Simulation summary

SnSTe (P3m1) was studied in TASK, where its average DOS within approximately ±0.2 eV of the Fermi level equals 0.232 states/eV per atom.
Cs2KTlCl6 (cesium potassium thallium chloride) (Fm-3m) was studied in DD-RSH-CAM, where its calculated band gap equals 5.69 eV.
Within HSE06, Ga2Al2P3Sb (C2) is found to have a shortest Sb–neighbor distance in the first coordination shell of 2.591 Å and a first-shell Sb bond distance (max.) of 2.605 Å.
Within r2SCAN, the V-Cr compound VCr3 (Fm-3m) (remark: without LO-TO splitting) is found to have a highest phonon wavenumber at q = 0 (without LO–TO splitting) of 339 1/cm.
cubic BAs (F-43m) (+2% uniaxial strain along [001]) was studied in PBEsol, where its volume per atom equals 13.8 Å^3/atom. When unstrained BAs (F-43m) is measured, the volume is 13.63 Å³/atom (diffraction).
La6Al2O (lanthanum aluminum oxide) (Fm-3m) ([110] axis strained by +1.5%, remaining dimensions unchanged) was studied in MACE-MPA-0 (machine-learned potential), where its total energy per atom referenced to zero strain equals 1.451 meV atom⁻¹ and its uniaxial tensile stress (negative in compression) equals 1.079 GPa.
the Ni-Al compound Ni7Al (I4/mmm) (-0.75% (100) biaxial strain) was studied in r2SCAN (remark: without LO-TO splitting), where its highest phonon wavenumber at q = 0 (without LO–TO splitting) equals 346 1/cm.
Mg3HgTe4 (P-43m) was studied in PBEsol+D3 (remark: doubtful: it includes the strain energy of another functional's geometry), where its mixing energy relative to HgTe and MgTe in the F-43m structure equals 9.491 meV atom⁻¹.
Within r2SCAN+SOC, the Sc-Mg-Pt-Al compound ScMgPt2Al (I-4m2) is found to have a heat of formation of -0.90 eV/atom.
Within PBEsol, Be2Mg2Se3Te (R3m) (+1% [1-100] uniaxial strain) is found to have a minimum optical phonon frequency ω_min at the Γ point (imaginary modes negative) of 21.52 1/cm.
Within HSE06, YNi4Si (yttrium nickel silicide) (Cmmm) is found to have an average DOS within approximately ±0.2 eV of the Fermi level of 0.409 states/eV per atom.
ordered RhCd0.5Hg1.5 (Cmmm) (-3% [010] uniaxial strain) was studied in HSE06, where its average DOS within approximately ±0.2 eV of the Fermi level equals 0.267 states/eV per atom, its total energy per atom referenced to zero strain equals 4.943 meV atom⁻¹ and its uniaxial tensile stress (negative in compression) equals -2.657 GPa.
Within M06-SX, LaNbSe4 (lanthanum niobium selenide) (P2/c) is found to have a calculated smallest direct gap of 1.641 eV.
the Ir-Pt compound Ir5Pt (Cmmm) (+1% (001) biaxial strain) was studied in PET-MAD-S 1.6 (machine-learned potential) (remark: without LO-TO splitting), where its highest phonon wavenumber at q = 0 (without LO–TO splitting) equals 190 1/cm.
CoBiS (cobalt bismuth sulfide) (Pmn21) was studied in PET-OMat-S (machine-learned potential), where its polycrystalline shear modulus in the Voigt-Reuss-Hill approximation equals 56.21 GPa, its VRH-averaged elastic modulus E equals 142.6 GPa, its Poisson's ratio (Hill) equals 0.269, its speed of sound (longitudinal, polycrystalline) equals 4.435 km s⁻¹, its isotropic aggregate V_S equals 2.494 km s⁻¹ and its Debye temperature Θ_D from the average sound velocity equals 313.1 K.
Within HSE06+D3, Al4Se3SCl4 (P3m1) is found to have a theoretical density of 2.763 g/cm³, a mean nearest-neighbour (NN) spacing of 2.183 Å, a cell length a of 7.482 Å, a cell length c of 6.431 Å, a S–neighbour distance averaged over the 3 closest atoms of 2.313 Å and a Se–neighbour distance averaged over the 3 closest atoms of 2.426 Å.